[v2-sregTM] CdHgS2 (P3m1, no. 156): theoretical min. direct gap = 0.391 eV
[AM05] tellurium dioxide (TeO2) (Fdd2, no. 43): theoretical min. direct gap = 3.842 eV [expt.: TeO2 (alpha-TeO2 (paratellurite), P41212): smallest direct gap = 3.79 eV (powder, diffuse reflectance spectroscopy)]
[HSE06 hybrid DFT] dicopper tin trisulfide (Cu2SnS3) (Imm2, no. 44), -2% biaxial strain parallel to (001) (remark: doubtful): theoretical min. direct gap = 0.643 eV
[M08-HX] strontium aluminum niobate (Sr2AlNbO6) (Fm-3m, no. 225), +1.5% [111] uniaxial strain: theoretical min. direct gap = 7.594 eV
[HISS] CuAgB2S2Se2 (C2), +0.8% biaxial strain in the (010) plane: theoretical min. direct gap = 3.210 eV
[PBEsol+D3(BJ)] sodium hexafluoroarsenate (NaAsF6) (R-3, no. 148): theoretical min. direct gap = 5.410 eV
[r²SCAN+D3(BJ)] K4H3F (I4/mmm): theoretical min. direct gap = 4.145 eV
[PBEsol+D3(BJ)] hcp Ar (P63/mmc): theoretical min. direct gap = 8.642 eV [expt.: Ar (solid, Fm-3m): band gap = 14.16 eV (4.2 K, exciton absorption series limit)]